Calculated properties

MoWCo8Pt2 intermetallic [No. 115], 1/1 superlattice
functional: EAM (force field)
G_VRH: 76.50 GPa
polycrystalline Young's modulus (Hill): 205.5 GPa
Poisson's ratio (Voigt–Reuss–Hill average): 0.343
longitudinal sound speed in the polycrystalline material: 5.050 km/s
transverse wave speed c_T in a polycrystalline solid: 2.468 km/s
Debye temperature from elastic wave velocities: 354.9 K

SrMgCoGa2 intermetallic [No. 123]
functional: r2SCAN meta-GGA
remark: doubtful
G_VRH: 36.73 GPa
polycrystalline Young's modulus (Hill): 92.21 GPa
C11: 183.1 GPa
C12: 9.93 GPa
C13: 7.18 GPa
C33: 152.7 GPa

InBiSe2 (indium bismuth selenide) [No. 166]
functional: r2SCAN meta-GGA
G_VRH: 22.49 GPa
polycrystalline Young's modulus (Hill): 56.36 GPa
C11: 77.07 GPa
C12: 21.82 GPa
C13: 27.30 GPa
C33: 44.47 GPa

CsRbCd2Sb2 [P4mm]
functional: HSE06 hybrid DFT
G_VRH: 10.52 GPa
polycrystalline Young's modulus (Hill): 26.45 GPa
C11: 44.61 GPa
C12: 9.60 GPa
C13: 10.43 GPa
C33: 21.80 GPa

ZrTiIr6 intermetallic [No. 166], 2/2 superlattice
functional: MACE-MPA-0 (machine-learned potential)
G_VRH: 164.6 GPa
polycrystalline Young's modulus (Hill): 415.7 GPa
Poisson's ratio (Voigt–Reuss–Hill average): 0.262
longitudinal sound speed in the polycrystalline material: 5.391 km/s
transverse wave speed c_T in a polycrystalline solid: 3.060 km/s
Debye temperature from elastic wave velocities: 408.4 K

MgTaPtAu intermetallic [No. 99], 1/1 superlattice
functional: MACE-MPA-0 (machine-learned potential)
G_VRH: 54.66 GPa
polycrystalline Young's modulus (Hill): 144.5 GPa
highest Γ-point phonon frequency of the simulation cell: 258.1 cm-1
Poisson's ratio (Voigt–Reuss–Hill average): 0.321
longitudinal sound speed in the polycrystalline material: 3.757 km/s
transverse wave speed c_T in a polycrystalline solid: 1.927 km/s

Ti4CdAu intermetallic [No. 123], 1/1 superlattice
functional: PET-OMAD-S (machine-learned potential)
G_VRH: 34.96 GPa
polycrystalline Young's modulus (Hill): 94.55 GPa
Poisson's ratio (Voigt–Reuss–Hill average): 0.352
longitudinal sound speed in the polycrystalline material: 4.335 km/s
transverse wave speed c_T in a polycrystalline solid: 2.070 km/s
Debye temperature from elastic wave velocities: 269.6 K

HfMn4Zn intermetallic [No. 216]
functional: r2SCAN meta-GGA
remark: doubtful: a missing or small moment may come from starting with too little spin, or none
G_VRH: 79.28 GPa
polycrystalline Young's modulus (Hill): 212.3 GPa
C11: 314.7 GPa
C12: 171.5 GPa
C44: 84.88 GPa

La2Y2GePTe2 [Cmmm], 1 + 1 superlattice
functional: PET-MAD-S 1.6 (machine-learned potential)
G_VRH: 35.74 GPa
polycrystalline Young's modulus (Hill): 89.31 GPa
highest Γ-point phonon frequency of the simulation cell: 231.9 cm-1
Poisson's ratio (Voigt–Reuss–Hill average): 0.249
longitudinal sound speed in the polycrystalline material: 4.327 km/s
transverse wave speed c_T in a polycrystalline solid: 2.501 km/s

TiSnS4 (titanium tin sulfide) [No. 17], 2/2 superlattice
functional: PET-OMat-S (machine-learned potential)
G_VRH: 7.10 GPa
polycrystalline Young's modulus (Hill): 17.31 GPa
Poisson's ratio (Voigt–Reuss–Hill average): 0.220
longitudinal sound speed in the polycrystalline material: 2.639 km/s
transverse wave speed c_T in a polycrystalline solid: 1.582 km/s
Debye temperature from elastic wave velocities: 170.0 K

Ta3Ti3WIr5 [Cmmm], 2 + 2 superlattice
functional: SevenNet-0 (machine-learned potential)
remark: doubtful: it relaxed to a cell whose proportions differ from the given one's by over 8%
G_VRH: 35.00 GPa
polycrystalline Young's modulus (Hill): 99.98 GPa
Poisson's ratio (Voigt–Reuss–Hill average): 0.428
longitudinal sound speed in the polycrystalline material: 4.179 km/s
transverse wave speed c_T in a polycrystalline solid: 1.480 km/s
Debye temperature from elastic wave velocities: 199.3 K

Pt4CoNi intermetallic [No. 123], 1/1 superlattice
functional: SevenNet-l3i5 (machine-learned potential)
G_VRH: 84.58 GPa
polycrystalline Young's modulus (Hill): 224.6 GPa
Poisson's ratio (Voigt–Reuss–Hill average): 0.328
longitudinal sound speed in the polycrystalline material: 4.280 km/s
transverse wave speed c_T in a polycrystalline solid: 2.167 km/s
Debye temperature from elastic wave velocities: 301.5 K

PtRhIn4 intermetallic [No. 59], 2/2 superlattice
functional: MACE-MPA-0 (machine-learned potential)
G_VRH: 23.76 GPa
polycrystalline Young's modulus (Hill): 64.76 GPa
Poisson's ratio (Voigt–Reuss–Hill average): 0.363
longitudinal sound speed in the polycrystalline material: 3.425 km/s
transverse wave speed c_T in a polycrystalline solid: 1.589 km/s
Debye temperature from elastic wave velocities: 189.4 K

CrFeIr6 intermetallic [No. 51], 2/2 superlattice
functional: SevenNet-0 (machine-learned potential)
remark: not the ground state
G_VRH: 88.10 GPa
polycrystalline Young's modulus (Hill): 241.9 GPa
Poisson's ratio (Voigt–Reuss–Hill average): 0.373
longitudinal sound speed in the polycrystalline material: 4.793 km/s
transverse wave speed c_T in a polycrystalline solid: 2.160 km/s
Debye temperature from elastic wave velocities: 301.9 K

CaNiSnGe2 (calcium nickel tin germanide) [No. 107]
functional: PET-OMat-S (machine-learned potential)
G_VRH: 22.19 GPa
polycrystalline Young's modulus (Hill): 60.27 GPa
C11: 96.18 GPa
C12: 60.51 GPa
C13: 51.98 GPa
C33: 116.0 GPa

H1 Nb1 S2 [No. 160]
functional: r2SCAN+D3(BJ)
G_VRH: 38.44 GPa
polycrystalline Young's modulus (Hill): 95.11 GPa
C11: 242.6 GPa
C12: 75.16 GPa
C13: 9.66 GPa
C33: 48.31 GPa

CsRbZn2P2 (cesium rubidium zinc phosphide) [No. 164]
functional: PET-OMat-S (machine-learned potential)
G_VRH: 21.10 GPa
polycrystalline Young's modulus (Hill): 52.28 GPa
C11: 93.01 GPa
C12: 27.00 GPa
C13: 7.96 GPa
C33: 49.46 GPa

SrMgBi intermetallic [No. 139]
functional: PET-OMat-S (machine-learned potential)
G_VRH: 18.18 GPa
polycrystalline Young's modulus (Hill): 46.02 GPa
C11: 55.11 GPa
C12: 34.01 GPa
C13: 14.54 GPa
C33: 60.02 GPa

nickel oxide (NiO) [No. 131]
functional: DFT (PBEsol)
G_VRH: 57.16 GPa
polycrystalline Young's modulus (Hill): 157.3 GPa
C11: 301.6 GPa
C12: 106.0 GPa
C13: 177.6 GPa
C33: 462.8 GPa
measured: NiO (Fm-3m): shear modulus 90.77 GPa (single crystal, 298 K), Young's modulus 231.9 GPa (single crystal, 298 K)

Mn2Co4AlGe [P4/mmm], 1 + 1 superlattice
functional: PET-OMat-S (machine-learned potential)
G_VRH: 104.5 GPa
polycrystalline Young's modulus (Hill): 270.2 GPa
Poisson's ratio (Voigt–Reuss–Hill average): 0.293
longitudinal sound speed in the polycrystalline material: 6.705 km/s
transverse wave speed c_T in a polycrystalline solid: 3.628 km/s
Debye temperature from elastic wave velocities: 531.9 K

KRbBr2F2 [Cmme], 2 + 2 superlattice
functional: PET-MAD-S 1.6+D3(BJ) (machine-learned potential)
G_VRH: 9.38 GPa
polycrystalline Young's modulus (Hill): 25.04 GPa
Poisson's ratio (Voigt–Reuss–Hill average): 0.335
longitudinal sound speed in the polycrystalline material: 3.238 km/s
transverse wave speed c_T in a polycrystalline solid: 1.615 km/s
Debye temperature from elastic wave velocities: 185.0 K

MoWCoNi intermetallic [No. 129], 1/1 superlattice
functional: DFT (PBEsol)
G_VRH: 123.5 GPa
polycrystalline Young's modulus (Hill): 322.5 GPa
Poisson's ratio (Voigt–Reuss–Hill average): 0.306

Ti6SnGeN2 [Amm2], 1 + 1 superlattice
functional: SevenNet-0 (machine-learned potential)
G_VRH: 51.14 GPa
polycrystalline Young's modulus (Hill): 137.3 GPa
highest Γ-point phonon frequency of the simulation cell: 490.5 cm-1
Poisson's ratio (Voigt–Reuss–Hill average): 0.342
longitudinal sound speed in the polycrystalline material: 6.055 km/s
transverse wave speed c_T in a polycrystalline solid: 2.966 km/s

Y2AuZn [Pmma]
functional: MACE-MPA-0 (machine-learned potential)
G_VRH: 30.52 GPa
polycrystalline Young's modulus (Hill): 79.66 GPa
Poisson's ratio (Voigt–Reuss–Hill average): 0.305
longitudinal sound speed in the polycrystalline material: 3.723 km/s
transverse wave speed c_T in a polycrystalline solid: 1.971 km/s
Debye temperature from elastic wave velocities: 229.8 K

NiPtAuZn intermetallic [No. 123], 1/1 superlattice
functional: PET-OMat-S (machine-learned potential)
G_VRH: 47.81 GPa
polycrystalline Young's modulus (Hill): 130.7 GPa
C11: 217.0 GPa
C12: 138.8 GPa
C13: 146.1 GPa
C33: 177.3 GPa

germanium disulfide (GeS2) [No. 122]
functional: r2SCAN meta-GGA
G_VRH: 16.51 GPa
polycrystalline Young's modulus (Hill): 40.41 GPa
C11: 46.07 GPa
C12: -0.70 GPa
C13: 25.19 GPa
C33: 46.16 GPa
measured: GeS2 (amorphous): shear modulus 6.06 GPa (glass, listed for glass transition range), Young's modulus 20 GPa

Mn4Al2InGa intermetallic [No. 123], 1/1 superlattice
functional: PET-OMat-S (machine-learned potential)
G_VRH: 68.55 GPa
polycrystalline Young's modulus (Hill): 169.6 GPa
C11: 183.6 GPa
C12: 86.49 GPa
C13: 73.22 GPa
C33: 143.3 GPa

TaMoRh2 intermetallic [No. 123], 1/1 superlattice
functional: SevenNet-l3i5 (machine-learned potential)
G_VRH: 57.33 GPa
polycrystalline Young's modulus (Hill): 160.9 GPa
C11: 386.0 GPa
C12: 196.9 GPa
C13: 239.0 GPa
C33: 362.1 GPa

CoAg2NiAl4 intermetallic [No. 47]
functional: MACE-MPA-0 (machine-learned potential)
G_VRH: 43.26 GPa
polycrystalline Young's modulus (Hill): 116.3 GPa
highest Γ-point phonon frequency of the simulation cell: 327.0 cm-1
Poisson's ratio (Voigt–Reuss–Hill average): 0.344
longitudinal sound speed in the polycrystalline material: 5.260 km/s
transverse wave speed c_T in a polycrystalline solid: 2.567 km/s

Mg1 Pb1 Se1 Te1 [No. 186]
functional: PET-OMat-S (machine-learned potential)
G_VRH: 8.09 GPa
polycrystalline Young's modulus (Hill): 22.08 GPa
C11: 47.13 GPa
C12: 26.00 GPa
C13: 13.70 GPa
C33: 46.44 GPa

Ta6FeRu intermetallic [No. 38], 1/1 superlattice
functional: PET-OMat-S (machine-learned potential)
G_VRH: 65.30 GPa
polycrystalline Young's modulus (Hill): 177.1 GPa
highest Γ-point phonon frequency of the simulation cell: 199.0 cm-1
Poisson's ratio (Voigt–Reuss–Hill average): 0.356
longitudinal sound speed in the polycrystalline material: 4.345 km/s
transverse wave speed c_T in a polycrystalline solid: 2.054 km/s

Pb3SnTe4 [C2/m]
functional: SevenNet-0 (machine-learned potential)
G_VRH: 21.78 GPa
polycrystalline Young's modulus (Hill): 55.13 GPa
highest Γ-point phonon frequency of the simulation cell: 111.0 cm-1
Poisson's ratio (Voigt–Reuss–Hill average): 0.266
longitudinal sound speed in the polycrystalline material: 3.024 km/s
transverse wave speed c_T in a polycrystalline solid: 1.708 km/s